Simulation summary

According to HISS, a (110)-oriented surface of MgRuNiGa (space group F-43m, cubic) (thickness t = 8.4 Å) has a calculated Eg of 0.0 eV.

According to BEEF-vdW, a (110)-oriented surface of W5Ir4Ni (space group P4/mmm, tetragonal) (thickness t = 7.7 Å) has a calculated Eg of 0.0 eV.

According to AM05, Ba2NiB2O6 (space group C2/m, monoclinic) has a calculated Eg of 0.5 eV.

At the r²SCAN level, a (100)-oriented surface of Y2Sc2CSb2 (space group I4/mmm, tetragonal) (thickness t = 6.7 Å) shows a calculated Eg of 0.0 eV.

At the HISS level, a (010)-cut slab of Tl4InI5 (approx. thickness 10 Å, Ag instead of the outermost In) shows a calculated Eg of 2.7 eV.

At the rev-vdW-DF2 level, ordered NiTe0.5Se1.5 (space group C2/m, monoclinic) shows a calculated Eg of 0.0 eV.

According to HSE06, a (110)-oriented surface of ScZrN2 (space group P4/mmm, tetragonal) (thickness t = 9.0 Å) has a calculated Eg of 0.0 eV.

According to HSE06, Sc8FeCu2 (space group C2/m, monoclinic) has a calculated Eg of 0.0 eV.

At the r2SCAN+SOC level, Nb2Pt3 (space group Immm, orthorhombic) shows a calculated Eg of 0.0 eV.

According to HSE06, CoNiAg14 (space group Cmmm) has a calculated Eg of 0.0 eV.

At the optB86b-vdW level, ordered Cs0.5Rb0.5BrF (space group Cmcm, orthorhombic) shows a calculated Eg of 2.5 eV.

According to HSEsol+SOC, the (110) surface of ScZrZn2 (space group P4/mmm) (9.2 Å film) has a calculated Eg of 0.0 eV.

At the HSE06 level, a (110)-oriented surface of FeSi (space group Pm-3m, cubic) (thickness t = 9.7 Å) shows a calculated Eg of 0.0 eV. In experiments on bulk FeSi (cubic B20, P213), the band gap is 0.07 eV (single crystal, infrared reflectivity).

According to r²SCAN, a (010)-oriented surface of ordered In0.5Ga0.5P0.75As0.25 (space group Cm, monoclinic) (thickness t = 6.0 Å) has a calculated Eg of 1.3 eV.

At the HISS+SOC level, the (100) surface of LaSc2Al2 (space group P4/mbm) (17.0 Å film) shows a calculated Eg of 0.0 eV.

At the r²SCAN level, a (110)-oriented surface of ordered Sr0.5Ca1.5Ge (space group Pmc21, orthorhombic) (thickness t = 8.5 Å) shows a calculated Eg of 0.3 eV.